First-principles data

## Mo₅Ge₃ (No. 193)
MS2 results
formation energy: -0.07 eV per atom

## D03 triiron aluminide
PBE+D3 results
formation energy: -0.21 eV per atom
expt.: formation enthalpy -78 kJ/mol (assessed experimental data)

## Pb₂VO₂(SeO₃)₂Cl (No. 4)
PBE results
formation energy: -1.34 eV per atom

## GdAgGe (No. 189)
optB86b-vdW results
formation energy: -0.68 eV per atom